Calculated properties

We ran PBE+D3(BJ) on trigonal ZrPCl (P3m1) and found that its second-order elastic constant C33 is 39.06 GPa, its second-order elastic constant C44 is 9.87 GPa and its ν_H is 0.228.
When chalcopyrite MgSiN2 (I-42d) is calculated with revPBE+D3, the second-order elastic constant C33 is 195.0 GPa, the second-order elastic constant C44 is 168.4 GPa, the ν_H is 0.261, the longitudinal wave speed c_L in a polycrystal is 9.953 km s⁻¹, the isotropic aggregate V_S is 5.661 km s⁻¹ and the Debye temperature from elastic constants is 849.7 K. When MgSiN2 (Pna21) is measured, the Poisson's ratio is 0.246 (powder), the longitudinal speed of sound is 10.33 km/s (polycrystal), the transverse speed of sound is 5.99 km/s (polycrystal) and the Debye temperature is 900 K (polycrystal, from elastic constants).
We ran DFT (PBEsol) on Mg2SSe (P3m1) and found that its second-order elastic constant C33 is 73.37 GPa, its second-order elastic constant C44 is 15.29 GPa, its ν_H is 0.361, its longitudinal wave speed c_L in a polycrystal is 5.205 km s⁻¹, its isotropic aggregate V_S is 2.426 km s⁻¹ and its Debye temperature from elastic constants is 281.0 K.
When tetragonal ordered SnCdSe1.5Te0.5 (P4/mmm) is calculated with DFT (LDA), the second-order elastic constant C33 is 134.9 GPa, the second-order elastic constant C44 is 19.26 GPa, the ν_H is 0.292, the longitudinal wave speed c_L in a polycrystal is 3.880 km s⁻¹, the isotropic aggregate V_S is 2.104 km s⁻¹ and the Debye temperature from elastic constants is 239.4 K.
When WMo3N4 (P-3m1) is calculated with DFT (PBE), the second-order elastic constant C33 is 757.8 GPa and the second-order elastic constant C44 is 209.0 GPa.
We ran DFT (PBE) on rhombohedral B2NP (R3m) and found that its second-order elastic constant C33 is 596.1 GPa and its second-order elastic constant C44 is 176.2 GPa.
When rhombohedral Zr3C (R-3c) is calculated with DFT (PBEsol), the second-order elastic constant C33 is 230.4 GPa and the second-order elastic constant C44 is 57.09 GPa.
We ran DFT (PBEsol) on trigonal MgHg2PAs (P3m1) and found that its second-order elastic constant C33 is 84.96 GPa and its second-order elastic constant C44 is 17.90 GPa.
When tetragonal ScBN2 (P4/mmm) is calculated with DFT (PBE), the second-order elastic constant C33 is 325.6 GPa and the second-order elastic constant C44 is 109.5 GPa.
We ran PBEsol+D3(BJ) on wurtzite CdTe (P63mc) (started as Cmc21) and found that its second-order elastic constant C33 is 73.75 GPa, its second-order elastic constant C44 is 9.96 GPa, its energy relative to wurtzite is 0.00 meV/atom, its ν_H is 0.385, its longitudinal wave speed c_L in a polycrystal is 3.214 km s⁻¹ and its isotropic aggregate V_S is 1.391 km s⁻¹. Experiment gives CdTe (zincblende, F-43m) a Poisson's ratio of 0.41, a longitudinal speed of sound of 3.4 km/s (300 K) and a transverse speed of sound of 1.7 km/s (300 K).
When tetragonal ordered Rb0.5Na0.5TaO3 (P4/mmm) (on the lattice of KNaTa2O6) is calculated with DFT (PBE), the second-order elastic constant C33 is 440.2 GPa, the second-order elastic constant C44 is 80.18 GPa, the ν_H is 0.260, the longitudinal wave speed c_L in a polycrystal is 6.961 km s⁻¹, the isotropic aggregate V_S is 3.963 km s⁻¹ and the Debye temperature from elastic constants is 560.1 K.
We ran r2SCAN+rVV10 on trigonal SnWS2Se2 (P3m1) and found that its second-order elastic constant C33 is 37.77 GPa, its second-order elastic constant C44 is 11.75 GPa and its ν_H is 0.237.
We ran DFT (LDA) on tetragonal LaYP2 (P4/mmm) and found that its second-order elastic constant C33 is 212.9 GPa, its second-order elastic constant C44 is 40.92 GPa, its ν_H is 0.237, its longitudinal wave speed c_L in a polycrystal is 5.706 km s⁻¹, its isotropic aggregate V_S is 3.349 km s⁻¹ and its Debye temperature from elastic constants is 383.4 K.
We ran DFT (PBE) on trigonal PbSn2C3 (P3m1) and found that its second-order elastic constant C33 is 238.8 GPa, its second-order elastic constant C44 is 67.37 GPa, its ν_H is 0.201, its longitudinal wave speed c_L in a polycrystal is 5.226 km s⁻¹, its isotropic aggregate V_S is 3.196 km s⁻¹ and its Debye temperature from elastic constants is 403.5 K.
We ran rVV10 on 2H-niobium diselenide and found that its second-order elastic constant C33 is 53.17 GPa, its second-order elastic constant C44 is 5.14 GPa and its ν_H is 0.321. Experiment gives it a C33 of 42 GPa (inelastic neutron scattering) and a C44 of 19 GPa.
When LiSrGaP2 (I-4m2) is calculated with DFT (PBEsol), the second-order elastic constant C33 is 106.3 GPa, the second-order elastic constant C44 is 15.20 GPa, the ν_H is 0.291, the longitudinal wave speed c_L in a polycrystal is 4.972 km s⁻¹, the isotropic aggregate V_S is 2.701 km s⁻¹ and the Debye temperature from elastic constants is 334.9 K.
When tetragonal germanium dioxide is calculated with DFT (PBE), the second-order elastic constant C33 is 495.8 GPa, the second-order elastic constant C44 is 130.1 GPa, the ν_H is 0.248, the longitudinal wave speed c_L in a polycrystal is 7.841 km s⁻¹, the isotropic aggregate V_S is 4.538 km s⁻¹ and the Debye temperature from elastic constants is 701.9 K. Experiment gives it a C33 of 599.4 GPa (single crystal, ultrasonics), a C44 of 161.5 GPa (rutile structure, 298 K), a Poisson's ratio of 0.256 (rutile, 293 K, Hill average of single-crystal elastic constants, ultrasonic pulse), a longitudinal speed of sound of 8.56 km/s (rutile, 298 K), a transverse speed of sound of 4.85 km/s (rutile, polycrystal) and a Debye temperature of 870 K (tetragonal).
We ran DFT (LDA) on rhombohedral ordered In0.5Ga0.5Se (R3m) and found that its second-order elastic constant C33 is 33.53 GPa, its second-order elastic constant C44 is 10.91 GPa and its ν_H is 0.253.
We ran DFT (PBEsol) on trigonal ordered Si0.5Sn0.5 (P-3m1) and found that its second-order elastic constant C33 is 117.3 GPa and its second-order elastic constant C44 is 22.18 GPa.
We ran DFT (r2SCAN) on Ruddlesden–Popper Ba3Zr2O7 and found that its second-order elastic constant C33 is 225.2 GPa, its second-order elastic constant C44 is 55.07 GPa, its ν_H is 0.271, its longitudinal wave speed c_L in a polycrystal is 6.076 km s⁻¹, its isotropic aggregate V_S is 3.406 km s⁻¹ and its Debye temperature from elastic constants is 447.1 K.
When rhombohedral ordered AlP0.5As0.5 (R3m) is calculated with DFT (PBEsol), the second-order elastic constant C33 is 153.4 GPa, the second-order elastic constant C44 is 37.42 GPa, the ν_H is 0.273, the empirically predicted hardness H_V is 6.417 GPa, the longitudinal wave speed c_L in a polycrystal is 6.660 km s⁻¹ and the isotropic aggregate V_S is 3.724 km s⁻¹.
When calcite-type gallium borate is calculated with DFT (LDA), the second-order elastic constant C33 is 286.2 GPa, the second-order elastic constant C44 is 96.16 GPa, the ν_H is 0.276, the longitudinal wave speed c_L in a polycrystal is 8.547 km s⁻¹, the isotropic aggregate V_S is 4.752 km s⁻¹ and the Debye temperature from elastic constants is 775.4 K.
We ran DFT (PBEsol) on tetragonal KAgMnS2 (I-4m2) (remark: not the ground state) and found that its second-order elastic constant C33 is 49.76 GPa, its second-order elastic constant C44 is 6.17 GPa, its max. atomic spin moment m_s is 4.167 μB, its ν_H is 0.326, its longitudinal wave speed c_L in a polycrystal is 3.582 km s⁻¹ and its isotropic aggregate V_S is 1.819 km s⁻¹.
When rhombohedral LiBiCl6 (R-3) is calculated with DFT (PBEsol), the second-order elastic constant C33 is 35.70 GPa, the second-order elastic constant C44 is 9.06 GPa, the ν_H is 0.276, the longitudinal wave speed c_L in a polycrystal is 2.655 km s⁻¹, the isotropic aggregate V_S is 1.477 km s⁻¹ and the Debye temperature from elastic constants is 168.5 K.